DFT (LDA) predicts that rhombohedral ordered Zr₀.₅Ti₀.₅N (#166) ((0001) biaxial strain, ε = -1%) has a DOS within ~0.2 eV of E_F of 0.370 states/eV per atom, an E(ε) − E(0) of 3.201 meV atom⁻¹ and a ⟨σ_∥⟩ (tension positive) of -4.913 GPa. DFT-PBE predicts that tetragonal barium tin lead oxide BaSnPb₂O₆ (#123) (at the lattice parameters of BaSnZr₂O₆) (remark: doubtful) has a DOS within ~0.2 eV of E_F of 0.055 states/eV per atom. LAK gives orthorhombic iron indium aluminum boride Fe₄InAlB₄ (#65) (remark: not the ground state) a DOS within ~0.2 eV of E_F of 0.244 states/eV per atom, a spin polarization P close to the Fermi level of -16.26 % and a maximum atom-resolved spin moment of 1.702 Bohr magnetons. DFT-PBE predicts that tetragonal intermetallic V₃PdCu₃Mg (#99) (at the lattice parameters of V₃PdCu₃Zn) has a DOS within ~0.2 eV of E_F of 0.580 states/eV per atom. DFT (r2SCAN) predicts that tetragonal LaNi₂B₂C (#139) has a DOS within ~0.2 eV of E_F of 0.361 states/eV per atom. DFT-PBEsol predicts that hexagonal intermetallic NiAgCu₂In₂ (#187) has a DOS within ~0.2 eV of E_F of 0.331 states/eV per atom. DFT (r2SCAN) predicts that 2H-TaS₂ has a DOS within ~0.2 eV of E_F of 0.711 states/eV per atom. DFT (LDA) gives a nanosheet of vanadium zirconium selenide VZrSe₄ (biaxially strained in plane by +1.2%) a DOS within ~0.2 eV of E_F of 0.627 states/eV per atom, a spin polarization P close to the Fermi level of 79.38 % and a maximum atom-resolved spin moment of 1.036 Bohr magnetons. DFT (LDA) gives hexagonal tantalum rhenium sulfide TaReS₄ (#187) a DOS within ~0.2 eV of E_F of 0.732 states/eV per atom. BLYP gives orthorhombic lithium iron oxide Li₂FeO₂ (#71) a DOS within ~0.2 eV of E_F of 0.291 states/eV per atom, a spin polarization P close to the Fermi level of -100 % and a maximum atom-resolved spin moment of 1.863 Bohr magnetons. DFT-PBE predicts that SrFeO2 (P4/mmm) (on the lattice of CaFeO2) has a DOS within ~0.2 eV of E_F of 0.473 states/eV per atom, a mean magnitude of the group velocity on the Fermi surface of 3.485 10⁵ m/s, a spin polarization P close to the Fermi level of -62.31 % and a maximum atom-resolved spin moment of 2.787 Bohr magnetons. Experimentally, SrFeO2 (P4/mmm) has an ordered moment of 3.6 μB (for Fe, at 10 K, by neutron diffraction, on a powder). DFT-PBE gives tetragonal silver scandium selenide AgScSe₂ (#123) a DOS within ~0.2 eV of E_F of 0.336 states/eV per atom. optB86b-vdW predicts that CeNi4Pb (Cmmm) (remark: doubtful) has a DOS within ~0.2 eV of E_F of 1.661 states/eV per atom. DFT-PBE gives YFe2B2 (I4/mmm) (-4.5% biaxial strain in the (100) plane, other dimensions held) a DOS within ~0.2 eV of E_F of 0.755 states/eV per atom, a spin polarization P close to the Fermi level of -40.02 %, a maximum atom-resolved spin moment of 0.798 Bohr magnetons, an E(ε) − E(0) of 49.80 meV atom⁻¹ and a ⟨σ_∥⟩ (tension positive) of -14.88 GPa. DFT (LDA) gives TiVGe2Si2 (C2) (on the lattice of TiTaGe2Si2) a DOS within ~0.2 eV of E_F of 0.398 states/eV per atom. PBE+D3(BJ) gives AuBiO2 (P4mm) (on the lattice of AgBiO2) (remark: doubtful) a DOS within ~0.2 eV of E_F of 0.156 states/eV per atom. DFT-PBE gives hexagonal Ni₆Si₂Ge (#174) (P = 20 GPa) a DOS within ~0.2 eV of E_F of 0.387 states/eV per atom. DFT-PBEsol gives trigonal titanium niobium nitride Ti₂NbN₃ (#164) a DOS within ~0.2 eV of E_F of 0.469 states/eV per atom. DFT-PBEsol gives rhombohedral AlB₃N₂Sb₂ (#160) a DOS within ~0.2 eV of E_F of 0.117 states/eV per atom. DFT-PBEsol predicts that tetragonal lanthanum niobium selenide LaNbSe₄ (#115) (P = 3 GPa) has a DOS within ~0.2 eV of E_F of 0.333 states/eV per atom. DFT-PBEsol predicts that CoPd2Ni (P3m1) has a DOS within ~0.2 eV of E_F of 1.250 states/eV per atom, a mean magnitude of the group velocity on the Fermi surface of 2.794 10⁵ m/s, a spin polarization P close to the Fermi level of -69.26 % and a maximum atom-resolved spin moment of 1.909 Bohr magnetons. GFN1-xTB (tight binding) predicts that a sheet of NbWS2Se2 (+4.5% biaxial strain in its plane) has a DOS within ~0.2 eV of E_F of 0.945 states/eV per atom, an E(ε) − E(0) of 34.30 meV atom⁻¹ and a mean in-plane 2D stress (positive = tensile) of 3.412 N/m. DFT-PBE predicts that cubic rubidium vanadium sulfide Rb₄VS₄ (#215) ((110) biaxial strain, ε = +2%) has a DOS within ~0.2 eV of E_F of 0.584 states/eV per atom, a spin polarization P close to the Fermi level of 100 %, a maximum atom-resolved spin moment of 0.959 Bohr magnetons, an E(ε) − E(0) of 1.672 meV atom⁻¹ and a ⟨σ_∥⟩ (tension positive) of 0.411 GPa. DFT (r2SCAN) predicts that rhombohedral indium gold antimonide InAuSb₂ (#160) has a DOS within ~0.2 eV of E_F of 0.624 states/eV per atom and a mean magnitude of the group velocity on the Fermi surface of 6.049 10⁵ m/s. DFT-PBEsol predicts that YNiC2 (Amm2) has a DOS within ~0.2 eV of E_F of 0.317 states/eV per atom, a mean magnitude of the group velocity on the Fermi surface of 3.561 10⁵ m/s, a directionally averaged bare plasma frequency of 3.117 eV and a ρ_0λ averaged over transport directions of 20.59 10⁻¹⁶ Ω m². DFT-PBEsol gives orthorhombic iron nickel boride FeNiB₂ (#26) (remark: doubtful) a DOS within ~0.2 eV of E_F of 0.275 states/eV per atom. r2SCAN+rVV10 gives mitrofanovite Pt₃Te₄ a DOS within ~0.2 eV of E_F of 0.306 states/eV per atom. DFT (r2SCAN) gives orthorhombic nickel silicide NiSi (#59) (-1.5% strain applied along the [100] axis) a DOS within ~0.2 eV of E_F of 0.251 states/eV per atom, a mean magnitude of the group velocity on the Fermi surface of 6.100 10⁵ m/s, an E(ε) − E(0) of 0.801 meV atom⁻¹ and a σ (uniaxial, tension positive) of -1.310 GPa. LAK gives rhombohedral titanium tantalum carbide TiTaC₂ (#166) a DOS within ~0.2 eV of E_F of 0.268 states/eV per atom and a mean magnitude of the group velocity on the Fermi surface of 7.562 10⁵ m/s. DFT-PBE predicts that tetragonal copper zinc oxide CuZnO₂ (#115) has a DOS within ~0.2 eV of E_F of 0.623 states/eV per atom, a mean magnitude of the group velocity on the Fermi surface of 1.919 10⁵ m/s, a spin polarization P close to the Fermi level of -47.19 % and a maximum atom-resolved spin moment of 0.519 Bohr magnetons. DFT-PBEsol gives cubic Zr₄CN₃ (#221) a DOS within ~0.2 eV of E_F of 0.292 states/eV per atom. DFT-PBE gives tetragonal strontium ruthenium niobium oxide Sr₂RuNbO₆ (#123) ((110) biaxial strain, ε = +0.8%) a DOS within ~0.2 eV of E_F of 0.244 states/eV per atom, a spin polarization P close to the Fermi level of -44.66 %, a maximum atom-resolved spin moment of 0.883 Bohr magnetons, an E(ε) − E(0) of 1.405 meV atom⁻¹ and a ⟨σ_∥⟩ (tension positive) of 2.311 GPa.